At the HSE06 hybrid DFT level, LaFCl2 [C2/c] (on the lattice of TbFCl2) shows a theoretical direct gap E$_{g}$,dir of 6.507 eV. According to r2SCAN+rVV10, tetragonal Ni$_{5}$GeSi [P4/mmm] has an average volume per atom of 11.4 Å³/atom. At the SCAN+rVV10 level, CaAg2Te2 [P-3m1] shows a CBM effective mass of 0.14 m_0. According to r2SCAN meta-GGA, Cd5Se4Te [R-3m] has a lowest optical phonon frequency at Γ (imaginary shown as negative) of 30.71 cm-1. According to MACE-MPA-0+D3(BJ) (machine-learned potential), tetragonal Sr$_{4}$SbBiO [I4mm] has a lowest optical phonon frequency at Γ (imaginary shown as negative) of 58.06 cm-1. At the HISS+SOC level, LiRuPdIn [F-43m] shows a N(E) within ~0.2 eV of E$_{F}$ of 0.518 states/eV per atom and an average electron speed at the Fermi level of 6.866 10⁵ m/s. At the r2SCAN meta-GGA level, tetragonal SrAgPt$_{2}$Sn intermetallic [I$\bar{4}$m2] shows a formation energy from the elements of -0.61 eV atom⁻¹. At the GGA-PBEsol level, orthorhombic tantalum boride TaB [Cmcm] shows an average volume per atom of 11.1 Å³/atom. Experimentally, TaB (Cmcm) has a volume of 11.21 Å³/atom (diffraction).